DFT results

| Crystal | Symmetry | System | Method | Remark | Volume [Å³ per atom] | experimental value |
|---|---|---|---|---|---|---|
| Sn4AgPt3Ba2 | P-4m2, #115 | - | AM05 | - | 24.0 | - |
| SnNiAg2 | P4/nmm, #129 | - | PET-OMat-S (machine-learned potential) | - | 17.1 | - |
| Zn3Hg3SSe5 | P3m1, #156 | +2.4% biaxial strain parallel to (0001) | GAM | - | 29.0 | - |
| Sn2AlZnBa3 | Imm2, #44 | - | r²SCAN | - | 35.7 | - |
| hexagonal NiMnSi | - | under an applied pressure of 3 GPa | GGA-PBEsol | - | 10.9 | - |
| tribromofluoromethane (CBr3F) | Pnma, #62 | under an applied pressure of 3 GPa | HSE06+D3(BJ) | - | 21.6 | - |
| Fe5PdB2 | Immm, #71 | ISPIN = 1 | r²SCAN | - | 9.8 | - |
| HfZrTi2O8 | Cm | -2.4% biaxial strain in the (001) plane | r²SCAN | - | 12.6 | - |
| AlSb | R-3m | at 6 GPa | TPSS | - | 20.7 | AlSb (F-43m) at ambient pressure: volume = 28.86 Å³/atom (diffraction) |
| ordered Ir2Te1.25S1.75 | P1, #1 | -1.2% biaxial strain parallel to (001) | GGA-PBEsol | - | 18.1 | - |
| CSi7 | P-4m2 | - | MACE-MPA-0 (machine-learned potential) | - | 17.5 | - |
| Zn4Cd2S3Se3 | P3m1, #156 | - | Stillinger-Weber (force field) | - | 22.9 | - |
| Ga4InN3Sb2 | Imm2, #44 | - | GGA-PBEsol | - | 18.2 | - |
| Ti2CdBr4 | C2/m | - | GGA-PBEsol | - | 27.5 | - |
| Zn6STe5 | P3m1, #156 | - | r²SCAN | - | 27.0 | - |
| Zn2Mg2SeTe3 | P-4m2, #115 | - | HSE06 | - | 29.6 | - |
| SnRhSrBa | R3m, #160 | - | GGA-PBEsol | - | 38.1 | - |
| Cu9Ca2Sr | R-3m, #166 | - | GGA-PBEsol | - | 16.0 | - |
| Mn2Ga5 | P4/mbm | - | PET-OMat-S (machine-learned potential) | - | 14.9 | volume = 15.19 Å³/atom (293 K, diffraction) |
| CaRhAs | P213 | - | PET-OMAD-S (machine-learned potential) | - | 21.1 | - |
| IrV2 | I4/mmm, #139 | - | r²SCAN | - | 13.4 | - |
| SnZrMg2O6 | R3, #146 | - | GGA-PBEsol | - | 11.3 | - |
| Bi2UO6 | P-3m1, #164 | - | PET-MAD-S 1.6+D3(BJ) (machine-learned potential) | - | 13.7 | - |
| Mn2SiSe4 | I-42m, #121 | - | r²SCAN | doubtful: it relaxed to a cell whose proportions differ from the given one's by over 8% | 25.9 | - |
| CaGe2O5 | P-1 | -1.5% biaxial strain in the (001) plane | HSE06 | - | 11.2 | unstrained CaGe2O5 (P-1): volume = 11.35 Å³/atom (diffraction) |
| ordered Ge1.25Si1.75C | Pm, #6 | +2% uniaxial deformation along [001] | r²SCAN | - | 15.7 | - |
| ordered Ta2In0.5Ga0.5 | C2/m, #12 | +1% biaxial strain parallel to (001) | GGA-PBEsol | - | 17.8 | - |
| Al4AgMgBa2 | C2/m, #12 | -0.8% uniaxial deformation along [010] | r²SCAN | - | 28.4 | - |
| ordered AlAs0.75Sb0.25 | I212121, #24 | - | MACE-MPA-0+D3(BJ) (machine-learned potential) | - | 24.0 | - |
| RbKSe2O8F2 | P1, #1 | -3% biaxial strain parallel to (010) | HSE06 | - | 17.2 | - |
| GaAl2Zn3Rh6 | Cmmm, #65 | - | PET-OMat-S (machine-learned potential) | - | 13.7 | - |
| MnRu3 | Pmmn | -2.4% biaxial strain in the (001) plane | GGA-PBEsol | - | 12.2 | - |